Calculated properties

## CdS₂O₇ (cadmium disulfate) (P-1)
TASK results
calculated smallest direct gap: 6.555 eV

## HfPtS₄ (P1), at 3 GPa
r2SCAN0 results
calculated smallest direct gap: 2.313 eV

## CuAlSSe (I2₁2₁2₁)
DFT (PBEsol) results
calculated smallest direct gap: 1.280 eV

## MgPbSnSe₃ (P3m1)
r2SCAN meta-GGA results
calculated smallest direct gap: 0.572 eV

## B₂PAs (I-42d)
HSE06 hybrid DFT results
calculated smallest direct gap: 2.078 eV
hole conductivity effective mass (directional harmonic mean): 0.256 m_0

## Pb₅SnS₅Se (P3m1)
HSE12 results
calculated smallest direct gap: 0.636 eV

## ordered Ge₀.₅Sn₀.₅S₁.₂₅Se₀.₇₅ (P3m1), at 2 GPa
DFT-LDA results
remark: doubtful: the gap is so narrow that the bands may be crossed or inverted
calculated smallest direct gap: 0.631 eV

## GeSe2 (I-42d), +2.4% biaxial strain in the (001) plane, other dimensions held
evGW@r2SCAN results
calculated smallest direct gap: 3.554 eV
experiment: unstrained GeSe2 (P21/c): band gap 2.5 eV (crystalline)

## Ag₂TaPO₆ (C2/m)
HSE06 hybrid DFT results
calculated smallest direct gap: 4.041 eV

## Ba₃MgTa₂S₉ (P-3m1)
mBJ results
calculated smallest direct gap: 1.241 eV

## Al₃B₂Sb₅ (I-4m2), biaxially strained by -3% in the (001) plane
sX-LDA results
calculated smallest direct gap: 0.510 eV

## RbTlZn₂P₂ (P-3m1)
DFT-LDA results
calculated smallest direct gap: 0.936 eV

## Cd₂Zn₄S₅Te (P3), under biaxial strain of -4.5% in the (0001) plane, other dimensions fixed
HSE06 hybrid DFT results
calculated smallest direct gap: 2.833 eV

## scheelite-type NaO₄I (I4₁/a), biaxially strained by -1% in the (001) plane
HSE06@PBE results
calculated smallest direct gap: 3.962 eV

## Al6PAs2Sb3 (P1), on the lattice of Ga6PAs2Sb3
HSE06 hybrid DFT results
calculated smallest direct gap: 1.409 eV

## Bi₂SiN₂O₂ (P-3m1)
DFT-LDA results
calculated smallest direct gap: 0.962 eV

## C₇H₃ClN₂O₂ (P-1), at 6 GPa
DSH results
calculated smallest direct gap: 4.431 eV

## Na2Pt4SeS5 (Cm)
HSE06 hybrid DFT results
calculated smallest direct gap: 1.919 eV

## ScNbO₄ (scandium niobate) (C2/c)
DFT (PBEsol) results
calculated smallest direct gap: 3.414 eV
experiment: ScNbO4 (monoclinic wolframite-type, P2/c): band gap 4.8 eV (powder, UV-vis diffuse reflectance)

## ordered GaP₀.₆As₀.₄ (C2), +1.12% [010]/[001] shear strain
M05-2X results
calculated smallest direct gap: 4.526 eV
experiment: GaP0.6As0.4 (alloy, F-43m): smallest direct gap 2.16 eV (polycrystal, 1e+17 carriers per cm³, 300 K, electroreflectance)

## Na₂AgTlF₆ (R3), biaxially strained by -1% in the (11-20) plane
B3LYP results
calculated smallest direct gap: 3.128 eV

## AuBSe₂ (I-42d)
GW (G0W0@HSE06) results
calculated smallest direct gap: 1.778 eV
median photon energy of the optical transitions: 5.158 eV

## MoSSe (P3m1)
GFN1-xTB (tight binding) results
remark: doubtful: it relaxed to a cell whose proportions differ from the given one's by over 8%
calculated smallest direct gap: 0.915 eV

## MnZrO₃ (R3c)
HSE06 hybrid DFT results
calculated smallest direct gap: 4.615 eV
largest on-site spin moment: 4.528 Bohr magnetons

## 15R-zinc sulfide (R3m), under uniaxial strain of -1.5% in the [0001] direction
HSE06 hybrid DFT results
calculated smallest direct gap: 3.367 eV
hole conductivity effective mass (directional harmonic mean): 0.457 m_0
strain energy: 1.841 meV atom⁻¹
uniaxial stress σ (positive in tension): -2.000 GPa
experiment: unstrained ZnS (phase not stated): hole mass 0.58 m_e (300 K, zincblende and wurtzite not distinguished); unstrained ZnS (zinc blende, F-43m): band gap 3.7 eV

## C4H20B4Cl2N2O6 (P-1), +2.4% uniaxial strain along [010], other dimensions held
GW (G0W0@r2SCAN) results
calculated smallest direct gap: 7.279 eV

## C₄Cl₆Ge₂O₄Ru (P2₁/c), at 4 GPa
rVV10 results
calculated smallest direct gap: 2.905 eV

## YInOSe₂ (P4/nmm)
HSE06 hybrid DFT results
calculated smallest direct gap: 1.677 eV

## K4CuAgSbBi (Cm), +1% uniaxial strain along [001]
HSE06 hybrid DFT results
calculated smallest direct gap: 1.792 eV

## Sr2MgSe3 (P-3m1)
DD-PBE0 results
calculated smallest direct gap: 3.350 eV

## Al7PAs6 (R3m), +2% biaxial strain in the (0001) plane, other dimensions held
DFT-LDA results
calculated smallest direct gap: 1.572 eV

## K2PtC6N6 (P-31m)
sX-LDA results
calculated smallest direct gap: 6.855 eV